First-principles data

CaC2-type BaO2, +1.5% [001] uniaxial strain, lateral dimensions fixed / r²SCAN (remark: without LO-TO splitting) / top zone-centre optical mode 898 1/cm; vs observed: unstrained BaO2 (I4/mmm): highest zone-centre phonon = 843 cm⁻¹ (powder, Raman)
LiMnCl6 (C2/m) / r²SCAN+rVV10 (remark: without LO-TO splitting) / top zone-centre optical mode 394 1/cm
chalcopyrite CuGaTe2, under uniaxial strain of +3% in the [100] direction / PET-OMat-S (machine-learned potential) (remark: without LO-TO splitting) / top zone-centre optical mode 193 1/cm
Sc2AlGaN4 (C2/m) / GGA-PBEsol (remark: without LO-TO splitting) / top zone-centre optical mode 661 1/cm
Sn8SSe3Te4 (R-3m) / PET-MAD-S 1.6 (machine-learned potential) (remark: without LO-TO splitting) / top zone-centre optical mode 132 1/cm
Ru5Ni (P-6m2), at 20 GPa / HSE (remark: without LO-TO splitting) / top zone-centre optical mode 304 1/cm
Zr2RuHg (P4/mmm) / r²SCAN (remark: without LO-TO splitting) / top zone-centre optical mode 221 1/cm
Ti2WMoS2Se6 (Pmm2) / r²SCAN+D3(BJ) (remark: without LO-TO splitting) / top zone-centre optical mode 387 1/cm
SrTaP2O8 (C2/m), +2% biaxial strain in the (001) plane, other dimensions held / GGA-PBEsol (remark: without LO-TO splitting) / top zone-centre optical mode 1160 1/cm
ordered Sn0.375Ge0.625 (Cm), +2% (001) biaxial strain / r²SCAN (remark: without LO-TO splitting) / top zone-centre optical mode 253 1/cm
CdSbP (C2), +1.5% [100] uniaxial strain, lateral dimensions fixed / HSE (remark: without LO-TO splitting) / top zone-centre optical mode 435 1/cm
SrAg5 (F-43m), at 1 GPa / HISS (remark: without LO-TO splitting) / top zone-centre optical mode 210 1/cm